{"compound": "tetragonal KHBr2", "space_group": "I4/mcm, No. 140", "method": "r2SCAN meta-GGA", "volume [Å³ per atom]": 27.7}
{"compound": "orthorhombic Ru2ZnAl3", "space_group": "Cmmm, No. 65", "method": "r2SCAN+SOC", "volume [Å³ per atom]": 13.5}
{"compound": "MgGaAlSe3Te", "space_group": "P1", "method": "PBEsol+D3", "volume [Å³ per atom]": 26.0}
{"compound": "anatase TiO2", "system": "+1% biaxial strain in the (100) plane", "lab value": "unstrained TiO2 (I41/amd): volume = 11.36 Å³/atom (diffraction)", "method": "GFN1-xTB (tight binding)", "volume [Å³ per atom]": 10.3}
{"compound": "tetragonal AlNbO4", "space_group": "I-4m2, No. 119", "system": "+1% biaxial strain in the (001) plane", "method": "r2SCAN meta-GGA", "volume [Å³ per atom]": 11.5}
{"compound": "Li2O", "space_group": "P42/mnm", "system": "-0.75% uniaxial strain along [100]", "lab value": "unstrained Li2O (Fm-3m): volume = 8.18 Å³/atom (diffraction)", "method": "rigid-ion Morse (force field)", "volume [Å³ per atom]": 9.9}
{"compound": "trigonal In3Al3Sb2As4", "space_group": "P3m1, No. 156", "system": "at 1 GPa", "method": "r2SCAN meta-GGA", "volume [Å³ per atom]": 27.3}
{"compound": "orthorhombic RbTe", "space_group": "Pbam, No. 55", "method": "DFT-LDA", "volume [Å³ per atom]": 35.4}
{"compound": "MgSnTeO6", "space_group": "P312", "method": "MACE-MPA-0 (machine-learned potential)", "volume [Å³ per atom]": 12.2}
{"compound": "MgHg2Se3", "space_group": "Cm", "method": "r2SCAN meta-GGA", "volume [Å³ per atom]": 28.4}
{"compound": "trigonal Ti3TaAl2C2", "space_group": "P3m1, No. 156", "method": "WC", "volume [Å³ per atom]": 13.8}
{"compound": "orthorhombic Ga3AlP3Sb", "space_group": "Amm2, No. 38", "method": "HSE06 hybrid DFT", "volume [Å³ per atom]": 22.4}
{"compound": "rhombohedral RbBrCl2", "space_group": "R-3m, No. 166", "method": "r2SCAN meta-GGA", "volume [Å³ per atom]": 30.7}
{"compound": "bct In", "system": "+1.6% uniaxial strain along [110]", "lab value": "unstrained In (I4/mmm): volume = 26.02 Å³/atom (diffraction)", "method": "vdW-DF2", "volume [Å³ per atom]": 34.5}
{"compound": "rhombohedral Au", "space_group": "R-3m, No. 166", "lab value": "Au (Fm-3m): volume = 16.96 Å³/atom (diffraction)", "method": "r2SCAN meta-GGA", "volume [Å³ per atom]": 17.6}
{"compound": "monoclinic Zn5S2SeTe2", "space_group": "Cm, No. 8", "system": "-1% biaxial strain in the (001) plane", "method": "Stillinger-Weber (force field)", "volume [Å³ per atom]": 23.7}